Calculated properties

According to WC, the (110) surface of zinc-blende BP (F-43m) (4.8 Å film) has a WF of 5.78 eV.

At the GGA-PBEsol level, AlAs₄In₅P₂ (Pmm2) shows a ΔE_f of -0.23 eV per atom.

According to r2SCAN+D4, an Au-for-Ag substitution (Au_Ag) in AgIn₂Na₃ (Fd-3m) (1/4 substitution) (remark: doubtful: it includes the strain energy of another functional's geometry) has an energy of substitution of -0.66 eV.

At the GGA-PBEsol level, the ordered Hf₀.₅Zr₀.₅C (10-10) surface (R-3m) (4.7 Å slab) shows a density of electronic states g(E) within roughly 0.2 eV on either side of the Fermi level of 0.827 states/eV per atom.

According to rSCAN, the ordered Ge₀.₂₅Si₀.₇₅ (100) surface (Fmm2) (11.7 Å thick hydrogen-passivated film) (remark: doubtful: it includes the strain energy of another functional's geometry) has an E_surf with the bulk solid and H₂ molecules as reference states of 0.195 J m⁻².

According to GGA-PBE, the AlAs₃GaIn₃N₂ (010) surface (Cm) (5.8 Å slab) has a theoretical direct band gap of 0.596 eV.

At the PET-OMat-S (machine-learned potential) level, Co₂Mn (P-3m1) shows a ΔE_f of 0.07 eV per atom.

At the MACE-MPA-0+D3(BJ) (machine-learned potential) level, O₁₂SeTe₃ (P-1) shows a mean atomic volume of 11.6 Å^3/atom.

At the GGA-PBE level, Ca₃GeSi₅ (R3) shows a density of electronic states g(E) within roughly 0.4 eV on either side of the Fermi level of 0.177 states/eV per atom and a ΔE_mix vs. P-3m1 CaGe₂ and P-3m1 CaSi₂ of 6.446 meV atom⁻¹.

According to r2SCAN+SOC, fluorite-type lutetium dihydride (Fm-3m) has a density of electronic states g(E) within roughly 0.4 eV on either side of the Fermi level of 0.182 states/eV per atom.

At the r²SCAN level, the (111) surface of NiSi2 (Fm-3m) (12.4 Å film) (remark: doubtful: it includes the strain energy of another functional's geometry) shows a surface energy of 1.13 J m⁻².

In the lab, InP (F-43m) shows a surface energy of 0.86 J/m² ((110) face, fracture surface energy). According to GGA-PBE, the (001) surface of rock-salt InP (Fm-3m) (13.8 Å film) has a surface energy of 0.37 J m⁻².

At the PET-OMAD-S (machine-learned potential) level, a neutral missing Cd atom (V_Cd) (site 2 of 2) in ordered Cd₀.₅Zn₀.₅S (R3m) (32-atom cell, μ_i = μ_i(pure element)) shows an E_form of 3.57 eV.

According to BLYP, a Zr-for-Nb substitution (Zr_Nb) in B₂NbTi (Amm2) (1/7 substitution) (remark: doubtful: it includes the strain energy of another functional's geometry) has an energy of substitution of 0.36 eV.

According to PET-MAD-S 1.6 (machine-learned potential), AgCl₄Cs₂F₂In (I4/mmm) (remark: doubtful: the cell and its end members may not have kept one structure) has a ΔE_mix vs. Fm-3m Cs₂AgInCl₆ and Fm-3m Cs₂AgInF₆ of 30.05 meV atom⁻¹.

According to HSE, a sheet of BAs (P63/mmc) (4 layers) has a CBM depth below vacuum of 4.88 eV.

According to GGA-PBE, the Co₂PdPt (110) surface (Pmmm) (6.5 Å slab) has a net magnetization of 1.19 μ_B/atom.

Measurements on GaAs (F-43m) find a volume of 22.59 Å³/atom (diffraction). According to GGA-PBEsol, gallium(III) arsenide (I-4m2) has a mean atomic volume of 22.7 Å^3/atom.

According to GGA-PBE, AsGa₃NP (P3m1) has a density of electronic states g(E) within roughly 0.4 eV on either side of the Fermi level of 0.082 states/eV per atom.

At the RPBE level, C₅Hf₃TaW (Imm2) (remark: doubtful: it includes the strain energy of another functional's geometry) shows a ΔE_mix vs. Immm Ta₄WC₅ and Immm Hf₄WC₅ of -8.249 meV atom⁻¹.

According to r2SCAN+D3(BJ), HfS₆Se₂Sn₃ (C2/m) has a mean atomic volume of 23.8 Å^3/atom.

According to LDA+SOC, a 2D form of ordered Sn₀.₅Ge₀.₅SSe (Pm) (2 monolayers) (remark: doubtful) has a CBM depth below vacuum of 6.21 eV.

At the GGA-PBEsol level, a neutral missing Bi atom (V_Bi) in eulytine (bismuth orthosilicate) (38-atom host supercell) (remark: doubtful) shows a net magnetic moment of the simulation cell (spin only) of 0.229 Bohr magnetons and a largest on-site spin moment of 0.010 Bohr magnetons.

At the PET-MAD-S 1.6 (machine-learned potential) level, a neutral W vacancy (site 1 of 2) in TaW3Si8 (Pmmm) (24-atom cell, from the pure elements) shows an E_form of 4.11 eV.